We ran HSE06 on cinnabar-type HgTe and found that its calculated band gap is 1.15 eV. In experiments on HgTe (F-43m), the band gap is 0 eV (a semimetal, at an unstated temperature).

We ran PBE on Zr3HfO8 (zirconium hafnium oxide) (space group P4/mmm, no. 123) (external pressure of 4.5 GPa) and found that its calculated band gap is 3.65 eV.

When tetragonal CsAuCl3 perovskite is calculated with HSE06@PBE, the calculated band gap is 1.09 eV.

When Ni3Au5 (space group P4mm) is calculated with LDA, the calculated band gap is 0.00 eV.

We ran LDA on InGaN2 (indium gallium nitride) (space group P3m1, no. 156) (-1.5% equibiaxial strain in (0001)) and found that its calculated band gap is 0.42 eV. Experimentally, In0.5Ga0.5N (alloy, wurtzite, P63mc) has a band gap of 1.75 eV (film, 295 K, optical absorption).

When Li4PCl (space group R-3m, no. 166) (-1.5% equibiaxial strain in (0001)) is calculated with HSE06@PBE, the calculated band gap is 1.45 eV.

We ran LAK on In2PAs (space group P-4m2, no. 115) and found that its calculated band gap is 0.75 eV.

We ran LDA on TlGaBi2 intermetallic (space group P4/mmm, no. 123) (external pressure of 3 GPa) and found that its calculated band gap is 0.00 eV.

When PdZnP4 (palladium zinc phosphide) (space group Pc, no. 7) is calculated with r²SCAN, the calculated band gap is 0.69 eV.

When Cd2SSe (space group P-4m2, no. 115) (+2% [100] uniaxial strain, lateral dimensions fixed) is calculated with MS2, the calculated band gap is 0.96 eV.

When Ti3Ag intermetallic (space group Pm-3m, no. 221) (+2% equibiaxial strain in (001)) is calculated with PBE, the calculated band gap is 0.00 eV.

When LaRh2Ge2 (lanthanum rhodium germanide) (space group I4/mmm, no. 139) (external pressure of 8 GPa) is calculated with LDA, the calculated band gap is 0.00 eV.

We ran PBEsol+U on ideal beta-cristobalite GeO2 (space group Fd-3m, no. 227) and found that its calculated band gap is 2.86 eV. Measurements on GeO2 (rutile, P42/mnm) find a band gap of 4.68 eV (10 K, optical absorption).

When ScLaSi2O7 (space group C2, no. 5) is calculated with r²SCAN0, the calculated band gap is 7.80 eV.

When TiMnS4 (space group P21/c) is calculated with PBEsol, the calculated band gap is 0.00 eV.

We ran GW (G0W0@PBE) on InAlO3 (indium aluminum oxide) (space group R3c, no. 161) and found that its calculated band gap is 3.83 eV.